* YRh2 (Fd-3m): BLYP formation energy -0.81 eV/atom; vs measured: formation enthalpy -196.2 kJ/mol (powder, direct synthesis calorimetry at 1473 K)
* A15 Zr3Au: PET-OMATPES (a learned potential that was trained on r²SCAN), at its own relaxed structure and not DFT's formation energy -0.39 eV/atom
* Ba2ZrS4 (I4/mmm, tetragonal): SCAN formation energy -2.24 eV/atom
* rhombohedral SbI3 (R-3): r²SCAN+rVV10 formation energy -0.37 eV/atom; vs measured: formation enthalpy -100 kJ/mol (at 298 K)
* Na2MnGe2Se6 (I4/mcm): r2SCAN meta-GGA formation energy -0.76 eV/atom
* hexagonal Laves phase zirconium dialuminide: r²SCAN+D3 formation energy -0.62 eV/atom; vs measured: formation enthalpy -162 kJ/mol (Knudsen effusion)
* alpha-boron suboxide: revTPSS formation energy -0.69 eV/atom
* rhodochrosite (MnCO3) (R-3c): vdW-DF2 formation energy -1.60 eV/atom; vs measured: formation enthalpy -894 kJ/mol, or -1.85 eV/atom (trigonal, 298 K)
* Zr5Ge3 (P63/mcm): DFT (PBEsol) formation energy -0.88 eV/atom
* rock-salt titanium nitride: revPBE formation energy -1.55 eV/atom; vs measured: formation enthalpy -338 kJ/mol (fcc)
* EuF2 (Fm-3m): HSE06+D3 formation energy -4.04 eV/atom; vs measured: formation enthalpy -1188 kJ/mol
* MoB-type tungsten monoboride: DFT-LDA formation energy -0.42 eV/atom; vs measured: formation enthalpy -63 kJ/mol (α, tetragonal Bg α-MoB-type, 298 K)
* OsO4 (C2/c): revPBE (remark: it relaxed far from the starting structure) formation energy -1.02 eV/atom; vs measured: formation enthalpy -386 kJ/mol (298 K)
* rhombohedral boron carbide: r²SCAN+rVV10 formation energy -0.05 eV/atom; vs measured: formation enthalpy -71.1 kJ/mol (298.15 K)
* magnetite (Fe3O4) (Fd-3m): r²SCANh formation energy -1.77 eV/atom; vs measured: formation enthalpy -1119 kJ/mol, or -1.6565 eV/atom (magnetite, 298 K)
* Ru2VSi (Fm-3m): MACE-MPA-0 (a learned potential that was trained on PBE), at its own relaxed structure and not DFT's formation energy -0.56 eV/atom
* TiOCl (Pmmn): rVV10 formation energy -2.51 eV/atom; vs measured: formation enthalpy -180 kcal/mol (298 K)
* alpha-beryllium sulfate: revPBE+D3 formation energy -1.71 eV/atom; vs measured: formation enthalpy -288.05 kcal/mol (α, 298 K)
* gadolinium oxide (Ia-3, cubic): r²SCAN+rVV10 formation energy -3.77 eV/atom; vs measured: formation enthalpy -1820 kJ/mol
* c-boron nitride: PBE0 formation energy -1.29 eV/atom; vs measured: formation enthalpy -266.8 kJ/mol (cubic (c-BN), 298 K, fluorine combustion calorimetry)
* iron pyroborate (P-1, triclinic): vdW-DF-cx formation energy -1.76 eV/atom
* Bi2CdS4 (C2/m, monoclinic): r2SCAN meta-GGA formation energy -0.53 eV/atom
* CsCl-type TmAu: DFT (PBE) formation energy -0.90 eV/atom
* trirutile nickel tantalate: PBE+D3 formation energy -2.37 eV/atom